First-principles data

Ag2HgSiS3Se [Cm, No. 8]; DFT (r2SCAN); vt (polycrystal): 1.676 km s⁻¹; ΘD (elastic): 197.4 K
Ba2Pd2SeS3 [P-1, No. 2]; MACE-MPA-0+D3(BJ) (machine-learned potential); vt (polycrystal): 1.784 km s⁻¹; ΘD (elastic): 202.8 K
CdSnAsP [P1]; PET-OMat-S (machine-learned potential); vt (polycrystal): 2.223 km s⁻¹; ΘD (elastic): 243.4 K
TiCrSb [Pnma, No. 62]; DFT (r2SCAN) (remark: doubtful); vt (polycrystal): 2.612 km s⁻¹; ΘD (elastic): 329.3 K
VFeGaC [P-3m1, No. 164]; DFT (r2SCAN); vt (polycrystal): 3.810 km s⁻¹; ΘD (elastic): 564.7 K
MgHg2Te3 [Imm2]; DFT (r2SCAN); vt (polycrystal): 1.461 km s⁻¹; ΘD (elastic): 149.5 K
HfTi2MoC2N2 [P1, No. 1]; PET-OMat-S (machine-learned potential); vt (polycrystal): 4.389 km s⁻¹; ΘD (elastic): 660.4 K
Ti2Ir2Co2ZnAl [P-4m2]; DFT (r2SCAN); vt (polycrystal): 2.793 km s⁻¹; ΘD (elastic): 392.4 K
Zr3RuZn2 [I4/mmm], I4/mmm order with 67% unlike pairs; MACE-MPA-0 (machine-learned potential); vt (polycrystal): 2.053 km s⁻¹; ΘD (elastic): 262.4 K
MnPd2PtNi4 [P4/mmm]; DFT (r2SCAN); vt (polycrystal): 2.618 km s⁻¹; ΘD (elastic): 373.0 K
CaCd2S3 [C2/m, No. 12], constrained to the CaMg2S3 lattice; DFT-PBEsol; vt (polycrystal): 2.824 km s⁻¹; ΘD (elastic): 352.9 K
MgPb2SnS4 [C2/m, No. 12]; DFT (r2SCAN); vt (polycrystal): 2.292 km s⁻¹; ΘD (elastic): 263.2 K
kagome FeGe; hybrid DFT (HSE06); vt (polycrystal): 2.980 km s⁻¹; ΘD (elastic): 392.8 K [experiment: FeGe (cubic B20, P213): Debye temperature = 390 K (single crystal, calorimetric, low-temperature specific heat)]
In3AlAs2Sb2 [Pmm2, No. 25]; DFT (r2SCAN); vt (polycrystal): 2.295 km s⁻¹; ΘD (elastic): 244.4 K
Ti3RuZn2 [I4/mmm, No. 139], I4/mmm ordering, 67% unlike pairs; PET-OMat-S (machine-learned potential); vt (polycrystal): 2.421 km s⁻¹; ΘD (elastic): 327.4 K
Cd3Be2Se5 [Imm2, No. 44]; DFT-PBEsol; vt (polycrystal): 2.097 km s⁻¹; ΘD (elastic): 245.8 K